DFT results

When NbW (R-3m) is calculated with SevenNet-l3i5 (machine-learned potential), the ΔE relative to Cmmm is 137.3 meV atom⁻¹.

When Mg1 O8 W2 Zn1 (P2) (+2% (001) biaxial strain) is calculated with GGA-PBE, the d_max from W to its first coordination shell is 2.178 Å and the (001) out-of-plane strain is -1.387 %.

We ran r2SCAN+rVV10 on Hf3 Si1 Zr4 (Pmm2) and found that its DOS near E_F (about ±0.2 eV) is 0.933 states/eV per atom.

When elpasolite caesium silver indium chloride is calculated with GGA-PBEsol, the atomic volume is 28.0 A^3/atom. Experiment gives it a volume of 28.68 Å³/atom (213 K, diffraction).

When Cr1 N4 Nb1 W2 (P3m1) (-2% (0001) biaxial strain) is calculated with PET-OMat-S (machine-learned potential), the atomic volume is 9.8 A^3/atom.

When a free-standing 2D crystal of gallium monoselenide (GaSe) is calculated with PET-OMat-S (machine-learned potential), the ΔE_f is -0.58 eV atom⁻¹.

We ran r²SCAN on MoRu3 (P63/mmc) (+3% biaxial strain in the (0001) plane, other dimensions held) and found that its DOS near E_F (about ±0.2 eV) is 0.993 states/eV per atom and its direction-averaged in-plane stress σ_ip (positive for tension) is 18.60 GPa.

We ran PBE+U on Fe4 Li3 Nb1 O8 (C2/m) and found that its atomic volume is 10.2 A^3/atom.

When Al1 Li1 P2 Pb1 (Pmmm) is calculated with GGA-PBEsol, the ΔE_f is -0.01 eV atom⁻¹.

When scandium monosulphide (ScS) (Fm3̄m) (at the lattice parameters of LaS) is calculated with LDA, the C44 is 22.36 GPa and the ν (Hill average) is 0.042.

We ran RPBE on Hf1 N2 Zr1 (P4/mmm) and found that its DOS near E_F (about ±0.4 eV) is 0.312 states/eV per atom.

We ran GGA-PBEsol on In1 O6 Sc3 (Pc) and found that its CBM effective mass is 0.58 m_0.

When Fe1 Ni1 Pt2 (Cmmm) is calculated with GGA-PBEsol, the DOS near E_F (about ±0.4 eV) is 1.175 states/eV per atom and the highest spin moment of any atom is 2.946 Bohr magnetons.

We ran GGA-PBE on S8 Ta1 W3 (Cm) (+1% (100) biaxial strain) (remark: doubtful) and found that its DOS near E_F (about ±0.4 eV) is 0.221 states/eV per atom.

When Ag5 Ni1 Sn2 (Pm) is calculated with GGA-PBEsol, the cell length a is 5.833 Å, the b is 4.641 Å, the c-axis lattice parameter is 10.14 Å, the ρ is 10.11 g/cm³, the mean distance to the closest neighbouring atom is 2.798 Å and the angle β between the conventional lattice vectors a and c is 90.67 deg.

We ran GGA-PBE on B3 Co17 Er2 (R3̄m) and found that its ΔE_f is -0.08 eV atom⁻¹.